magnesium zinc telluride MgZn₃Te₄ (P4̄m2); HSEsol; calculated band gap 2.21 eV; vs measured: MgZn3Te4 (alloy, F-43m): band gap 2.4 eV (UV-vis-NIR transmittance)
Au₂BrI (P4̄2₁m), uniaxial strain ∥ [110]: -0.5%; rVV10; lowest optical phonon at the zone centre (negative if imaginary) 20.47 cm⁻¹
ZrAl3-type Pd₃In, uniaxial strain ∥ [001]: +2%; PET-OMat-S (machine-learned potential) (remark: without LO-TO splitting); top optical phonon 191 cm-1
Cu₂CdHfS₂Se₂ (Fmm2); HSE06; energy of formation -0.84 eV/atom